DFT results

crystal  space group  case  method  remark  computed max. energy gap near EF [eV]  computed energy gap between occupied and unoccupied states [eV]  observed
MgZn7O8  C2/m  -  HSE  -  2.998  2.998  -
As2Te3  P-1  P(As) center (3-fold site), 1 in 20  optB88-vdW  -  0.457  0.457  undoped As2Te3 (alpha, monoclinic, C2/m): band gap 0.46 eV
In3Al2NP4  Cm  neutral H interstitial, 30-atom cell  GGA-PBEsol  doubtful: the moment doesn't fit the electron count, so bands are partly filled on this k-mesh  0.396  0.000  -
stannite Cu2ZnGeS4  -  Au(Zn) center, 1 in 5  HSE  -  1.568  0.000  undoped Cu2ZnGeS4 (stannite, I-42m): band gap 2.25 eV (300 K, direct)